Calculated properties

Zr3In (Pm-3m) | DFT (r2SCAN) | unscreened free-carrier plasma energy ħω_p: 3.75 eV | ħω of the lowest plasmon: 15.82 eV | −Re(ε)/Im(ε) at a wavelength of 633 nm: 0.07 | solar absorptivity of the opaque material: 38 % | T_lum (film thickness 10 nm): 21 % | average interband dielectric loss factor ε″ over the 800–2500 nm band: 50
As₄La₂Pd₄Sr (Pmmm) | DFT (r2SCAN) | electric field gradient V_zz at Sr: 1.62 ×10²¹ V/m² | η of the EFG at Sr: 0.05 | Sr quadrupolar coupling constant C_Q (absolute value): 12.0 MHz | Sr NQR frequency ν_NQR (highest line): 1.99 MHz | electric field gradient V_zz at La: 2.26 ×10²¹ V/m² | η of the EFG at La: 0.17
Ca₇F₃KO₁₂Si₃ (P31c) | DFT (r2SCAN) | volume: 13 A^3/atom [experimental value: volume = 12.95 Å³/atom (298 K, diffraction)]
F₆LiMnNa₂ (P2₁/c) | r²SCAN+U | number of electrons in occupied 3d states per Mn atom: 4.8 | barycentre of the filled part of the Mn 3d band referenced to the valence band edge E_v: -3.91 eV | number of electrons in occupied 2p states per F atom: 5.7 | barycentre of the filled part of the F 2p band referenced to the valence band edge E_v: -3.77 eV
K2TeCl6 (P21/c) | hybrid DFT (HSE06) | calculated minimum direct band gap: 3.63 eV | calculated fundamental gap including spin–orbit effects: 3.22 eV | calculated minimum direct band gap with spin-orbit coupling: 3.30 eV
Co₂F₈LiNi (Cmmm) | r²SCAN+U | net spin moment: 0.4 μB/atom
PPtRb (P-6m2) | hybrid DFT (HSE06) | calculated bandgap energy: 0.0 eV
CoPt₂Zr (P4/mmm) | DFT (r2SCAN) | average interband dielectric loss factor ε″ over the 800–2500 nm band: 27
Ta2Nb7 (C2/m) | DFT (r2SCAN) | C46: 16.2 GPa
CuNi₄ (I4/m) | DFT (r2SCAN) | Ni 3d PDOS at E_F (states/eV/Ni atom): 1.00 | Cu 3d PDOS at E_F (states/eV/Cu atom): 0.25
GePd₈Te₂ (C2/m) | DFT (r2SCAN) | Pd 4d PDOS at E_F (states/eV/Pd atom): 0.27 | Ge 4s PDOS at E_F (states/eV/Ge atom): 0.072 | Ge 4p PDOS at E_F (states/eV/Ge atom): 0.30 | Te 5s PDOS at E_F (states/eV/Te atom): 0.051 | Te 5p PDOS at E_F (states/eV/Te atom): 0.49
Sr3Zn2Ga (P4/mmm) | DFT (r2SCAN) | spectral width of the hyperbolic regime: 0.00 eV | average interband dielectric loss factor ε″ over the 800–2500 nm band: 30
Al₆Co₅Ir (Cmmm) | DFT (r2SCAN) | C11: 374 GPa | C12: 74.5 GPa | C13: 117 GPa | C22: 380 GPa | C23: 117 GPa | C33: 272 GPa
ScTiSnN (P63mc) | DFT (r2SCAN) | electronic DOS at the Fermi energy: 0.46 per eV per atom
C10H24BrN2NaO5 (C2) | r²SCAN+rVV10 | hole DOS effective mass: 17 m0 | valence band effective density of states N_v at room temperature: 1.7e+21 cm⁻³ | energy separation between the two highest valence bands: 0.00 eV
F₈IRb₃ (P6₃mc) | DFT (r2SCAN) | Bader partial charge averaged over Rb sites: 0.91 e | Bader partial charge averaged over I sites: 3.09 e | Bader partial charge averaged over F sites: -0.73 e
Li3Ag5F8 (R-3m) | DFT (r2SCAN) | d_NN(Li–F): 2.04 Å | d_NN(Ag–F): 2.33 Å
AgMg₂Rh₂Zn₅ (P4/mbm) | DFT (r2SCAN) | unscreened free-carrier plasma energy ħω_p: 3.92 eV | unscreened plasma energy (minimum over polarisation directions): 3.32 eV | ħω of the lowest plasmon: 13.49 eV | −Re(ε)/Im(ε) at a wavelength of 633 nm: 0.75 | solar absorptivity of the opaque material: 34 % | T_lum (film thickness 10 nm): 32 %
Ce₂PS (I4₁/amd) | DFT (r2SCAN) | d_NN(Ce–P): 2.91 Å | d_NN(Ce–S): 2.94 Å
IrLa₂Ni₃ (R-3m) | DFT (r2SCAN) | real part of the dielectric constant at a wavelength of 633 nm: -1.4 | dielectric loss factor ε″ at 633 nm wavelength: 19
LaLiSnTe₃ (P2₁/m) | r²SCAN+rVV10 | calculated minimum direct band gap with spin-orbit coupling: 1.05 eV
Al₅Br₄La₁₀ (I4/mcm) | r²SCAN+rVV10 | closest Al–Al contact distance: 2.76 Å | d_NN(La–Br): 3.10 Å | d_NN(La–Al): 3.19 Å
BaLa₂Ni (R3m) | DFT (r2SCAN) | volume magnetization μ_0M: 0.014 T | electron spin polarisation at ε_F: -17 %
Cu₂GdGe₂ (I4/mmm) | DFT (r2SCAN) | Cu quadrupolar coupling constant C_Q (absolute value): 5.41 MHz | Cu NQR frequency ν_NQR (highest line): 2.71 MHz | electric field gradient V_zz at Ge: 6.15 ×10²¹ V/m² | η of the EFG at Ge: 0.02 | Ge quadrupolar coupling constant C_Q (absolute value): 29.1 MHz | Ge NQR frequency ν_NQR (highest line): 4.86 MHz